Volume: theory against experiment

Sr3As4 (Fdd2): calculated: SevenNet-l3i5 (machine-learned potential) 29.27 Å³/atom; SevenNet-0 (machine-learned potential) 29.47 Å³/atom; GGA-PBEsol 27.77 Å³/atom; r2SCAN meta-GGA 28.78 Å³/atom; r²SCAN+rVV10 28.28 Å³/atom; HSE06 hybrid DFT 28.75 Å³/atom; GGA-PBE 29.56 Å³/atom; PET-OMat-S (machine-learned potential) 29.33 Å³/atom | experiment: 28.30 Å³/atom (diffraction)
C22H14N2O2S (C2/c): calculated: rVV10 10.3 Å³/atom; r²SCAN+D3(BJ) 10.25 Å³/atom; r²SCAN+D4 10.33 Å³/atom | experiment: 10.67 Å³/atom (293 K, diffraction)
Ta3B4 (Immm): calculated: PET-MAD-S 1.6 (machine-learned potential) 10.3 Å³/atom; r2SCAN meta-GGA 10.3 Å³/atom; GGA-PBE 10.34 Å³/atom; HSE06 hybrid DFT 10.26 Å³/atom; HSE12 10.24 Å³/atom; GGA-PBEsol 10.2 Å³/atom; r²SCAN-L 10.37 Å³/atom; r²SCAN+rVV10+SOC 10.23 Å³/atom | experiment: 10.30 Å³/atom (diffraction)
sillimanite (Al2SiO5) (Pnma): calculated: GGA-PBEsol 10.46 Å³/atom; GGA-PBE 10.67 Å³/atom; MACE-MPA-0+D3(BJ) (machine-learned potential) 10.53 Å³/atom; HSE06 hybrid DFT 10.38 Å³/atom; MACE-MPA-0 (machine-learned potential) 10.74 Å³/atom; r2SCAN meta-GGA 10.38 Å³/atom; PET-MAD-S 1.6 (machine-learned potential) 10.4 Å³/atom; SevenNet-0 (machine-learned potential) 10.71 Å³/atom | experiment: 10.37 Å³/atom (diffraction); 10.35 Å³/atom (diffraction); 10.38 Å³/atom (298 K, diffraction)
C44H28 (P-1): calculated: r²SCAN+rVV10 9.44 Å³/atom; SevenNet-0+D3(BJ) (machine-learned potential) 8.837 Å³/atom; SCAN+rVV10 8.852 Å³/atom; HSE06+D3 9.339 Å³/atom; r²SCAN+D4 9.097 Å³/atom | experiment: 9.19 Å³/atom (90 K, diffraction); 9.61 Å³/atom (103 K, diffraction)
CsCl-type GdAg: calculated: r²SCAN+rVV10 23.85 Å³/atom; PBEsol+U 23.53 Å³/atom; PET-OMat-S (machine-learned potential) 25.04 Å³/atom; GGA-PBE 25.05 Å³/atom; r2SCAN meta-GGA 24.48 Å³/atom | experiment: 24.11 Å³/atom (diffraction); 24.76 Å³/atom (diffraction); 24.51 Å³/atom (diffraction)
alpha-Mg2V2O7 (P21/c): calculated: r²SCAN+U 11.7 Å³/atom; r²SCAN+D3(BJ)-ATM 11.59 Å³/atom; r²SCANh 11.6 Å³/atom; HSE06 hybrid DFT 11.73 Å³/atom; r²SCAN+rVV10 11.56 Å³/atom; r2SCAN meta-GGA 11.7 Å³/atom; GGA-PBEsol 11.72 Å³/atom; DFT-LDA 11.34 Å³/atom | experiment: 11.74 Å³/atom (diffraction)
Na4MoO5 (P-1): calculated: r2SCAN meta-GGA 12.44 Å³/atom | experiment: 12.72 Å³/atom (diffraction)
Sr3CuIrO6 (C2/c): calculated: r2SCAN meta-GGA 13.79 Å³/atom; PET-OMat-S (machine-learned potential) 14.21 Å³/atom; GGA-PBEsol 13.57 Å³/atom | experiment: 13.74 Å³/atom (diffraction)
C31H27NO (P1): calculated: CHGNet 0.3.0+D3(BJ) (machine-learned potential) 8.711 Å³/atom; rVV10 9.134 Å³/atom | experiment: 9.54 Å³/atom (293 K, diffraction)
Tm5Sb3 (Pnma): calculated: r²SCAN+rVV10 26.24 Å³/atom | experiment: 26.37 Å³/atom (273 K, diffraction)
Sm2SiO4Te (Pbcm): calculated: r2SCAN meta-GGA 15.48 Å³/atom | experiment: 15.22 Å³/atom (diffraction)
LiNb6Cl19 (Pmma): calculated: r²SCAN+rVV10 23.42 Å³/atom | experiment: 23.55 Å³/atom (diffraction)
CsY(SeO3)2 (Pa-3): calculated: r2SCAN meta-GGA 17.37 Å³/atom | experiment: 17.10 Å³/atom (298 K, diffraction)
Sr5Ge3 (I4/mcm): calculated: GGA-PBE 33.24 Å³/atom; r²SCAN+rVV10 32.37 Å³/atom; r2SCAN meta-GGA 32.88 Å³/atom | experiment: 32.61 Å³/atom (298 K, diffraction)
Ba5P9 (Fdd2): calculated: r²SCAN+rVV10 27.25 Å³/atom | experiment: 27.18 Å³/atom (diffraction)